Computed values

Ga5P2As2Sb [I-4m2, No. 119]; MACE-MPA-0 (machine-learned potential); G_VRH: 35.76 GPa; polycrystalline Young's modulus (Hill): 90.89 GPa; c11: 116.9 GPa; c12: 29.85 GPa; c13: 51.00 GPa; c33: 97.25 GPa
In2GaN3 [I4/mmm, No. 139]; PET-OMat-S (machine-learned potential); G_VRH: 96.36 GPa; polycrystalline Young's modulus (Hill): 242.5 GPa; c11: 323.3 GPa; c12: 59.57 GPa; c13: 125.3 GPa; c33: 238.2 GPa
Sn3Si7 [R3m]; PET-OMat-S (machine-learned potential); G_VRH: 40.78 GPa; polycrystalline Young's modulus (Hill): 100.7 GPa; c11: 121.0 GPa; c12: 36.99 GPa; c13: 29.63 GPa; c33: 134.5 GPa
Mg4Bi2BrCl [P2/m]; PET-OMat-S (machine-learned potential) (remark: doubtful: the cells may differ in a second way, such as a distortion that only some of them made, so their differences needn't come from the stated change); G_VRH: 11.59 GPa; polycrystalline Young's modulus (Hill): 30.52 GPa
ordered Sn0.25Ge0.125Si0.625 [Cm, No. 8]; GFN1-xTB (tight binding); G_VRH: 30.50 GPa; polycrystalline Young's modulus (Hill): 80.00 GPa; Poisson's ratio (Hill): 0.311; empirical-model Hv: 4.606 GPa; longitudinal wave speed cL in a polycrystal: 5.379 km s⁻¹; polycrystalline shear wave velocity: 2.815 km s⁻¹
CoMg5O6 [P3m1, No. 156]; rigid-ion Morse (force field); G_VRH: 29.37 GPa; polycrystalline Young's modulus (Hill): 81.27 GPa; c11: 171.1 GPa; c12: 114.6 GPa; c13: 101.8 GPa; c33: 114.7 GPa
wurtzite ZnO [P6_3mc, No. 186]; DFT-PBEsol; G_VRH: 40.71 GPa; polycrystalline Young's modulus (Hill): 111.7 GPa; c11: 204.7 GPa; c12: 124.4 GPa; c13: 110.0 GPa; vs lab value: shear modulus 45.6 GPa (ceramic, pore-free), Young's modulus 123 GPa (298 K, isotropic average from single-crystal elastic constants), C11 209 GPa (bulk), C12 121.1 GPa (single crystal), C13 105.1 GPa (single crystal, 300 K)
BaAl2 [Fd-3m]; PET-OMat-S (machine-learned potential); G_VRH: 37.94 GPa; polycrystalline Young's modulus (Hill): 88.01 GPa; c11: 92.08 GPa; c12: 18.66 GPa; c44: 38.78 GPa; Poisson's ratio (Hill): 0.160
Ga2AlPAs2 [I-4m2]; PET-MAD-S 1.6 (machine-learned potential); G_VRH: 42.58 GPa; polycrystalline Young's modulus (Hill): 106.1 GPa; c11: 134.9 GPa; c12: 22.98 GPa; c13: 50.12 GPa; c33: 108.9 GPa
Al3P2As [Imm2]; PET-OMAD-S (machine-learned potential); G_VRH: 40.03 GPa; polycrystalline Young's modulus (Hill): 102.5 GPa
Fe2Co2PdNi3 [Pmm2, No. 25]; EAM (force field); G_VRH: 54.44 GPa; polycrystalline Young's modulus (Hill): 145.9 GPa
ordered InP0.2As0.8 [I-4, No. 82]; MACE-MPA-0 (machine-learned potential); G_VRH: 22.54 GPa; polycrystalline Young's modulus (Hill): 59.70 GPa; c11: 80.83 GPa; c12: 40.72 GPa; c13: 48.03 GPa; c33: 73.94 GPa
Mg2HfSiO6 [R3, No. 146], on the lattice of Mg2TiSiO6; MACE-MPA-0 (machine-learned potential); G_VRH: 100.5 GPa; polycrystalline Young's modulus (Hill): 255.9 GPa; c11: 375.1 GPa; c12: 160.6 GPa; c13: 96.10 GPa; c33: 272.8 GPa
Ga2AlSb3 [I-4m2]; DFT-PBE; G_VRH: 29.05 GPa; polycrystalline Young's modulus (Hill): 72.03 GPa; c11: 89.80 GPa; c12: 16.43 GPa; c13: 32.34 GPa
In4PAs3 [Pmm2]; DFT-PBEsol; G_VRH: 27.02 GPa; polycrystalline Young's modulus (Hill): 70.16 GPa; Poisson's ratio (Hill): 0.298; empirical-model Hv: 4.080 GPa; longitudinal wave speed cL in a polycrystal: 4.176 km s⁻¹; polycrystalline shear wave velocity: 2.239 km s⁻¹
CuTaO3 [R-3c, No. 167]; DFT-PBE; G_VRH: 62.33 GPa; polycrystalline Young's modulus (Hill): 170.1 GPa; largest normal-mode wavenumber at the simulation cell's Brillouin-zone center: 813.1 cm-1; Poisson's ratio (Hill): 0.364; longitudinal wave speed cL in a polycrystal: 5.823 km s⁻¹; polycrystalline shear wave velocity: 2.693 km s⁻¹